Calculated properties

Formula & Space group & Case & Method & Remark & Result & expt. \\
\hline
GaAl2Sb3 & C222 & - & LDA & - & V/N 28 Å^3/atom & - \\
perovskite-type Sc3BIn & - & - & PET-OMAD-S (machine-learned potential) & - & polycrystalline shear modulus in the Voigt-Reuss-Hill approximation 47.11 GPa; Young's modulus (Voigt–Reuss–Hill average) 116.9 GPa; elastic constant C11 156.9 GPa; elastic constant C12 34.23 GPa; elastic constant C44 39.45 GPa; highest Gamma-point phonon wavenumber of the calculated cell 471.1 cm^-1 & - \\
CdCN2 & R-3m & - & PET-OMAD-S (machine-learned potential) & - & orientation-averaged phonon thermal conductivity at 300 K 5.514 W m-1 K-1; average κ_L at 300 K (isotopically pure) 5.546 W m-1 K-1 & - \\
Cu2FeGeSe4 & I-42m & - & r²SCAN & - & magnetic moment per atom 0.0 Bohr magnetons per atom & - \\
Na2HfCl2Br4 & C2/m & - & MS2 & - & calculated band gap 3.5 eV & - \\
chalcopyrite CuAlS2 & I-42d & under uniaxial strain of +2% in the [001] direction & PBEsol+D3(BJ)+U & - & calculated band gap 2.5 eV & unstrained CuAlS2 (I-42d): band gap 3.4 eV \\
Mg2AuAg & Fm-3m & - & GGA-PBEsol & - & formation energy per atom -0.4 eV per atom & - \\
Cd2Hg2ZnSe5 & R3m & - & Stillinger-Weber (force field) & - & polycrystalline shear modulus in the Voigt-Reuss-Hill approximation 24.36 GPa; Young's modulus (Voigt–Reuss–Hill average) 63.71 GPa; elastic constant C11 95.28 GPa; elastic constant C12 39.79 GPa; elastic constant C13 34.52 GPa; elastic constant C33 89.55 GPa & - \\
zincblende BeS & F-43m & +2% (110) biaxial strain, out-of-plane dimension fixed & r²SCAN & - & E(ε) − E(0) 8.283 meV per atom; mean in-plane stress (negative in compression) 4.545 GPa & - \\
Au6In & P4/mmm & - & SOGGA & - & N(E) within ~0.2 eV of E_F 0.310 states/eV per atom & - \\
Ag2PS3 & Imm2 & on the lattice of Ag2AsS3 & optB88-vdW & - & calculated band gap 0.0 eV & - \\
SiO2 & P6_322 & under uniaxial strain of +2.4% in the [0001] direction & r²SCAN & - & lowest zone-center optical phonon frequency (negative if imaginary) 36.42 cm^-1 & - \\
Pt2SSe2Te & P3m1 & - & LDA (VWN) & - & N(E) within ~0.2 eV of E_F 0.205 states/eV per atom & - \\
HgPtCl6 & C2/m & -1.5% uniaxial strain along [001] & HSE06+D3 & - & calculated band gap 2.6 eV & - \\
La4CuIn3 & Pmm2 & +1% uniaxial strain along [010] & r²SCAN & - & cell length a 4.581 angstrom; unit-cell parameter b 4.844 angstrom; cell length c 11.23 angstrom; density ρ 6.422 g cm⁻³; mean NN distance 2.987 angstrom; shortest La nearest-neighbour distance 3.010 angstrom & - \\
PoGa2S4 & I4/m & +1.2% (001) biaxial strain & GGA-PBEsol & - & E(ε) − E(0) 0.755 meV per atom; mean in-plane stress (negative in compression) 0.410 GPa & - \\
SrMgCu2Zn2 & P-3m1 & - & HSE & - & N(E) within ~0.2 eV of E_F 0.374 states/eV per atom & - \\
PdNi2Ga & P4/mmm & +0.8% biaxial strain in the (110) plane & HSE & doubtful: it relaxed to a cell whose proportions differ from the given one's by over 8%; without LO-TO splitting & maximum zone-center phonon frequency (no LO-TO splitting) 239 cm^-1 & - \\
Ge5S2Se3 & R-3m & - & r2SCAN+SOC & doubtful: it includes the strain energy of another functional's geometry & formation energy per atom -0.1 eV per atom & - \\
Mg3HgSe4 & P-43m & +1.6% (111) biaxial strain & r2SCAN0 & - & calculated direct band gap 3.004 eV & - \\
BaSrPd2Ga2 & P-3m1 & - & GGA-PBEsol & - & c-axis resistivity–mean free path product 27.02 10⁻¹⁶ Ω m²; VRH Poisson's ratio 0.397; longitudinal sound speed in the polycrystalline material 3.325 km/s; isotropic aggregate V_S 1.373 km/s; Debye characteristic temperature from elastic data 158.7 K & - \\
NbTa2C2 & R-3m & on the lattice of NbV2C2 & r²SCAN & - & c-axis resistivity–mean free path product 9.225 10⁻¹⁶ Ω m² & - \\
BaNb2F6 & P-31m & - & GGA-PBEsol & - & polycrystalline shear modulus in the Voigt-Reuss-Hill approximation 40.74 GPa; Young's modulus (Voigt–Reuss–Hill average) 106.8 GPa; elastic constant C11 148.6 GPa; elastic constant C12 69.41 GPa; elastic constant C13 58.29 GPa; elastic constant C33 179.5 GPa & - \\
GeSi10C & P3m1 & -3% (0001) biaxial strain & r²SCAN & - & calculated band gap 0.0 eV & - \\
K3In2Br5 & I4/mmm & +2.25% [110]/[001] shear strain & r²SCAN & without LO-TO splitting & maximum zone-center phonon frequency (no LO-TO splitting) 137 cm^-1 & - \\
Cs3YNb2O8 & P-3m1 & - & r²SCAN & - & density ρ 4.623 g cm⁻³; mean NN distance 2.130 angstrom; cell length a 6.303 angstrom; cell length c 8.366 angstrom; ⟨d_NN⟩ for Cs 3.040 angstrom & - \\
BaIn2TeSe3 & C2 & -2% (100) biaxial strain & r²SCAN & - & E(ε) − E(0) 4.058 meV per atom; mean in-plane stress (negative in compression) -1.004 GPa & - \\
K2Mg2Si2O7 & P-31m & at p = 4.5 GPa & HSE & - & calculated band gap 7.3 eV & - \\
t-LaVO4 & - & - & HSE03 & - & calculated band gap 4.3 eV & LaVO4 (monoclinic monazite, P21/c): band gap 3.5 eV (powder) \\
TiCoIrSn & I-4m2 & - & r²SCAN & - & formation energy per atom -0.4 eV per atom & - \\
NaYO2 & P6_3/mmc & under uniaxial strain of -1% in the [11-20] direction & r²SCAN & - & E(ε) − E(0) 0.921 meV per atom; σ (uniaxial, tension positive) -2.119 GPa & - \\
SrTiO3 & R-3 & +1.5% (10-10) biaxial strain & HISS & - & calculated band gap 6.1 eV & unstrained SrTiO3 (Pm-3m): band gap 3.24 eV (powder, diffuse reflectance) \\